{"formula": "AlGeTa", "sg": "I4mm", "case": "on the lattice of WAlGe", "xc": "DFT (LDA)", "electronic density of states near the Fermi level (within about 0.2 eV) [states/eV per atom]": 0.778, "Fermi velocity averaged over the Fermi surface [10⁵ m/s]": 3.665}
{"formula": "F₃HLi₄", "sg": "Pm3̄m", "case": "-0.75% uniaxial strain along [111]", "xc": "DFT-r2SCAN", "strain energy per atom [meV per atom]": 0.435, "uniaxial stress (tension positive) [GPa]": -1.436}
{"formula": "YCo2In", "sg": "P63/mmc", "xc": "PBEsol+SOC", "electronic density of states near the Fermi level (within about 0.2 eV) [states/eV per atom]": 1.234, "highest spin magnetic moment among all atomic sites [Bohr magnetons]": 1.045, "maximum absolute site-resolved orbital moment m_orb [Bohr magnetons]": 0.042}
{"formula": "BeS₄Te₂Zn₅", "sg": "R3", "xc": "evGW0@r²SCAN", "calculated Eg^dir [eV]": 2.595, "50th-percentile optical transition energy [eV]": 6.915}
{"formula": "Ag₃PSe₄", "sg": "Pmn2₁", "case": "+1.6% biaxial strain in the (100) plane", "xc": "DFT-r2SCAN", "directionally averaged hole effective mass (harmonic mean) [mₑ]": 0.955, "strain energy per atom [meV per atom]": 2.687, "direction-averaged in-plane stress σip (positive for tension) [GPa]": 1.126}
{"formula": "Ba₃Mn₂O₃S₄", "sg": "P6₃", "xc": "CHGNet 0.3.0 (machine-learned potential)", "wavenumber of the lowest-lying optical phonon at the Brillouin zone centre (negative if imaginary) [cm^-1]": 41.03}
{"formula": "HInS", "sg": "Pm", "xc": "PET-MAD-S 1.6+D3(BJ) (machine-learned potential)", "remark": "doubtful", "cell volume per atom [A^3/atom]": 22}
{"formula": "Mn3WO6", "sg": "R-3", "case": "-1.5% uniaxial strain along [11-20], other dimensions held", "xc": "DFT (LDA)", "remark": "not the ground state", "total magnetic moment per atom [μB/atom]": 1.5}
{"formula": "Rb2I3BrF2", "sg": "Amm2", "case": "Amm2 order with 0% unlike pairs", "xc": "DFT-PBEsol", "electron effective mass [mₑ]": 0.34}
{"formula": "H₃Se₂", "sg": "P1", "xc": "HSE06+D3", "calculated energy band gap [eV]": 3.9}
{"formula": "P₂ScTi", "sg": "P4/mmm", "xc": "DFT-r2SCAN", "cell volume per atom [A^3/atom]": 17}
{"formula": "Ge₄Ir₅Ni", "sg": "Pm", "xc": "DFT-HSE06", "E_form [eV per atom]": -0.1}
{"formula": "AuNb₂", "sg": "C2/m", "xc": "r²SCAN+rVV10", "cell volume per atom [A^3/atom]": 18}
{"formula": "CuNi₃Pt₄", "sg": "P4/mmm", "case": "+3% uniaxial strain along [001]", "xc": "DFT-PBEsol", "electronic density of states near the Fermi level (within about 0.2 eV) [states/eV per atom]": 1.387, "spin polarisation of the electronic states near the Fermi level [%]": -45.19, "highest spin magnetic moment among all atomic sites [Bohr magnetons]": 0.697, "MCA energy (positive for easy-axis anisotropy) [meV per atom]": 0.192, "MAE per unit volume (positive for easy-axis anisotropy) [MJ/m³]": 2.357, "local orbital moment on the most magnetic species [Bohr magnetons]": 0.016}
{"formula": "Fe₄HfPd", "sg": "F4̄3m", "xc": "PET-OMat-S (machine-learned potential)", "cell volume per atom [A^3/atom]": 13}
{"formula": "CaGaLi₂", "sg": "Fm3̄m", "xc": "optB86b-vdW", "electronic density of states near the Fermi level (within about 0.2 eV) [states/eV per atom]": 0.730, "Fermi velocity averaged over the Fermi surface [10⁵ m/s]": 3.529}
{"formula": "Li₃NaS₂Se₂Zr", "sg": "Cmm2", "xc": "vdW-DF-cx", "calculated Eg^dir [eV]": 3.182}
{"formula": "O₆SbSc₂Ti", "sg": "R3", "xc": "MACE-MPA-0 (machine-learned potential)", "c44 [GPa]": 52.73, "isotropic Poisson ratio (VRH)": 0.355, "polycrystalline longitudinal sound velocity [km/s]": 6.565, "S-wave velocity of the polycrystalline material [km/s]": 3.112, "θD^el [K]": 448.7}
{"formula": "MnNi5", "sg": "P-62m", "case": "-0.75% biaxial strain in the (0001) plane", "xc": "DFT-PBEsol", "lattice parameter a [angstrom]": 4.252, "unit-cell parameter c [angstrom]": 4.043, "density [g/cm³]": 9.142, "avg. NN distance rNN [angstrom]": 2.442, "shortest Ni nearest-neighbour distance [angstrom]": 2.429, "longest center-to-vertex distance in the Ni coordination polyhedron [angstrom]": 2.506}
{"formula": "Ag₃AlPd₄", "sg": "I4/mmm", "case": "on the lattice of Pd4Zn3Al", "xc": "BLYP", "electronic density of states near the Fermi level (within about 0.2 eV) [states/eV per atom]": 0.233}
{"formula": "Al₂CaO₄", "sg": "P2₁/m", "xc": "AM05", "remark": "doubtful: it includes the strain energy of another functional's geometry", "E_form [eV per atom]": -3.1, "observed": "Al2CaO4 (monoclinic, P21/c): formation enthalpy -2323 kJ/mol"}
{"formula": "Al₂GeMgO₆", "sg": "R3̄", "xc": "DFT-HSE06", "E_form [eV per atom]": -2.7}
{"formula": "MgNi₂Si₂", "sg": "Cmcm", "xc": "DFT-PBEsol", "calculated energy band gap [eV]": 0.0}
{"formula": "GeN₈PbSi₄", "sg": "I4̄", "xc": "vdW-DF-cx", "E_form [eV per atom]": -0.6}
{"formula": "InAlB2N4", "sg": "P3m1", "xc": "TASK", "electron effective mass [mₑ]": 0.51}
{"formula": "C₄SiTa₂Ti", "sg": "P3m1", "xc": "PET-MAD-S 1.6 (machine-learned potential)", "Hill-averaged shear modulus GH [GPa]": 83.98, "Hill Young's modulus EH [GPa]": 220.6, "c11 [GPa]": 316.9, "c12 [GPa]": 113.0, "c13 [GPa]": 163.6, "c33 [GPa]": 261.1}
{"formula": "2H-NbSe2", "sg": "P63/mmc", "xc": "DFT (LDA)", "cell volume per atom [A^3/atom]": 21, "observed": "volume 21.44 Å³/atom (diffraction)"}
{"formula": "Ca₇In₃O₂", "sg": "Cmmm", "xc": "DFT-PBEsol", "cell volume per atom [A^3/atom]": 23}
{"formula": "HfMoO₈TiZr", "sg": "P222", "xc": "DFT (LDA)", "highest spin magnetic moment among all atomic sites [Bohr magnetons]": 0.922}
{"formula": "LaO₆Sc₃", "sg": "Imm2", "case": "-1% biaxial strain in the (010) plane", "xc": "SevenNet-0+D3(BJ) (machine-learned potential)", "strain energy per atom [meV per atom]": 2.509, "direction-averaged in-plane stress σip (positive for tension) [GPa]": -3.224}
{"formula": "Bi2Te3-type In2Te3", "sg": "R-3m", "xc": "DFT (LDA)", "remark": "doubtful: it includes the strain energy of another functional's geometry", "E_form [eV per atom]": -0.2, "observed": "In2Te3 (F-43m): formation enthalpy -45.8 kcal/mol, or -0.397 eV/atom (298 K)"}
{"formula": "Cd₄SSe₂Te", "sg": "Amm2", "xc": "DFT-HSE06", "calculated Eg^dir [eV]": 1.068}